Calculated properties

Crystal & Symmetry & System & experimental value & Functional & Remark & Result \\
\hline
Cu$_{2}$BaSe$_{2}$ & I4/mmm & -1.5% (001) biaxial strain, out-of-plane dimension fixed & - & DFT (r2SCAN) & doubtful & hole conductivity effective mass (directional harmonic mean) 0.345 m_e \\
PbCl2-type BaCl$_{2}$ & - & - & - & SCAN & doubtful & hole conductivity effective mass (directional harmonic mean) 1.356 m_e \\
Zn$_{2}$STe & P$\bar{4}$m2 & under biaxial strain of +3.6% in the (001) plane & - & DFT (PBEsol) & - & hole conductivity effective mass (directional harmonic mean) 0.245 m_e; Hill shear modulus 26.69 GPa; Young's modulus E in the Hill approximation 68.78 GPa; stiffness matrix element C11 96.52 GPa; stiffness matrix element C12 26.63 GPa \\
BN & F$\bar{4}$3m & - & - & DFT (r2SCAN) & - & hole conductivity effective mass (directional harmonic mean) 0.502 m_e \\
zinc-blende SiGe & F-43m & -1.5% biaxial strain in the (001) plane & - & DFT (r2SCAN) & - & hole conductivity effective mass (directional harmonic mean) 0.161 m_e; energy difference ΔE with respect to the unstrained lattice 5.074 meV atom⁻¹; average in-plane stress (tensile positive) -2.587 GPa \\
AlAs & - & at a pressure of 1.5 GPa & - & DFT (PBEsol) & - & hole conductivity effective mass (directional harmonic mean) 0.239 m_e \\
Al$_{2}$GaAsSb$_{2}$ & I$\bar{4}$m2 & - & - & DFT (PBEsol) & - & hole conductivity effective mass (directional harmonic mean) 0.110 m_e; Hill shear modulus 32.50 GPa; Young's modulus E in the Hill approximation 82.26 GPa; stiffness matrix element C11 108.8 GPa; stiffness matrix element C12 24.44 GPa \\
AlInN$_{2}$ & R3m & under biaxial strain of -0.8% in the (0001) plane & - & DFT (PBE) & - & hole conductivity effective mass (directional harmonic mean) 0.350 m_e \\
ZnHgS$_{2}$ & P3m1 & - & - & DFT (PBEsol) & - & hole conductivity effective mass (directional harmonic mean) 0.172 m_e; Hill shear modulus 22.31 GPa; Young's modulus E in the Hill approximation 60.20 GPa; stiffness matrix element C11 91.12 GPa; stiffness matrix element C12 50.83 GPa \\
C & Fd$\bar{3}$m & - & hole mass = 1.1 m_e (diamond, single crystal, effective mass from Hall data, natural p-type, Hall measurements) & DFT (PBE) & - & hole conductivity effective mass (directional harmonic mean) 0.345 m_e \\
AlIn$_{2}$Sb$_{3}$ & Imm2 & - & - & revTPSS & - & hole conductivity effective mass (directional harmonic mean) 0.082 m_e \\
Zn$_{2}$MgTe$_{3}$ & P3m1 & keeping the MgCd$_{2}$Te$_{3}$ lattice & - & DFT-LDA & - & hole conductivity effective mass (directional harmonic mean) 0.191 m_e \\
rock salt CsF & Fm$\bar{3}$m & at a pressure of 2 GPa & - & GLLB-SC & - & hole conductivity effective mass (directional harmonic mean) 1.818 m_e \\
Zn$_{3}$MgF$_{8}$ & Immm & - & - & PBE+D3(BJ) & doubtful & hole conductivity effective mass (directional harmonic mean) 1.921 m_e \\
cristobalite-type BAsO$_{4}$ & I$\bar{4}$ & at a pressure of 9 GPa & - & DFT (PBE) & - & hole conductivity effective mass (directional harmonic mean) 2.910 m_e \\
half-Heusler ScNiSb & F-43m & +1% biaxial strain in the (111) plane & - & AM05 & doubtful: the gap is so narrow that the bands may be inverted & hole conductivity effective mass (directional harmonic mean) 0.351 m_e \\
AlIn$_{2}$N$_{3}$ & P$\bar{3}$m1 & +2.4% uniaxial strain parallel to [0001] & - & DFT (PBE) & - & hole conductivity effective mass (directional harmonic mean) 0.669 m_e; energy difference ΔE with respect to the unstrained lattice 7.215 meV atom⁻¹; σ$_{uniaxial}$ (tensile > 0) 8.644 GPa \\
AlGaInP$_{3}$ & P3m1 & +1.6% uniaxial strain parallel to [0001] & - & DFT-LDA & - & hole conductivity effective mass (directional harmonic mean) 0.232 m_e; energy difference ΔE with respect to the unstrained lattice 2.408 meV atom⁻¹; σ$_{uniaxial}$ (tensile > 0) 2.275 GPa \\
magnesite (MgCO$_{3}$) & R$\bar{3}$c & - & shear modulus = 67.93 GPa (calcite type, 298 K, Hill average from measured single-crystal stiffnesses, ultrasonic pulse), Young's modulus = 169.7 GPa (magnesite), C11 = 259 GPa (magnesite), C12 = 82.9 GPa (Brillouin spectroscopy) & DFT (PBEsol) & - & hole conductivity effective mass (directional harmonic mean) 3.156 m_e; Hill shear modulus 67.32 GPa; Young's modulus E in the Hill approximation 168.7 GPa; stiffness matrix element C11 257.6 GPa; stiffness matrix element C12 76.60 GPa \\
B$_{6}$P & R$\bar{3}$m & under biaxial strain of -1.2% in the (0001) plane & - & WC & - & hole conductivity effective mass (directional harmonic mean) 0.739 m_e; energy difference ΔE with respect to the unstrained lattice 4.333 meV atom⁻¹; average in-plane stress (tensile positive) -6.733 GPa \\
HfSiC$_{2}$ & P3m1 & under biaxial strain of -0.8% in the (0001) plane & - & TASK & - & hole conductivity effective mass (directional harmonic mean) 0.989 m_e \\
InBN$_{2}$ & P$\bar{4}$m2 & - & - & PW91+SOC & - & hole conductivity effective mass (directional harmonic mean) 0.306 m_e \\
GeSiC$_{2}$ & P$\bar{6}$m2 & -1% uniaxial strain parallel to [1$\bar{1}$00] & - & PBE+D3(BJ) & - & hole conductivity effective mass (directional harmonic mean) 0.529 m_e; Hill shear modulus 52.85 GPa; Young's modulus E in the Hill approximation 132.9 GPa; energy difference ΔE with respect to the unstrained lattice 1.969 meV atom⁻¹; σ$_{uniaxial}$ (tensile > 0) -4.242 GPa \\
HgMg$_{2}$SSe$_{2}$ & I$\bar{4}$m2 & - & - & DFT (PBEsol) & - & hole conductivity effective mass (directional harmonic mean) 0.340 m_e; Hill shear modulus 15.23 GPa; Young's modulus E in the Hill approximation 41.61 GPa; stiffness matrix element C11 79.54 GPa; stiffness matrix element C12 35.10 GPa \\
wurtzite AlSb & - & - & AlSb (zincblende, F-43m): hole mass = 0.4 m_e (300 K) & LAK & - & hole conductivity effective mass (directional harmonic mean) 0.225 m_e \\
beta-Li$_{3}$Sb & - & - & - & PBEsol+D3(BJ) & - & hole conductivity effective mass (directional harmonic mean) 0.274 m_e \\
Na$_{4}$HCl$_{3}$ & Pm$\bar{3}$m & - & - & DFT (PBE) & doubtful & hole conductivity effective mass (directional harmonic mean) 4.493 m_e \\
antifluorite Li$_{2}$Te & Fm$\bar{3}$m & +2.4% uniaxial strain parallel to [111] & - & LDA (VWN) & - & hole conductivity effective mass (directional harmonic mean) 0.456 m_e \\
BAlN$_{2}$ & P$\bar{4}$m2 & - & - & DFT-LDA & doubtful & hole conductivity effective mass (directional harmonic mean) 0.741 m_e \\
half-Heusler HfPtGe & F-43m & +1.6% uniaxial strain along [001] & - & DFT (PBE) & - & hole conductivity effective mass (directional harmonic mean) 0.314 m_e \\
scheelite-type MoSrO$_{4}$ & I4$_{1}$/a & - & - & DFT-LDA & doubtful & hole conductivity effective mass (directional harmonic mean) 2.327 m_e \\
half-Heusler CoTiAs & - & - & - & DFT-LDA & doubtful & hole conductivity effective mass (directional harmonic mean) 1.315 m_e \\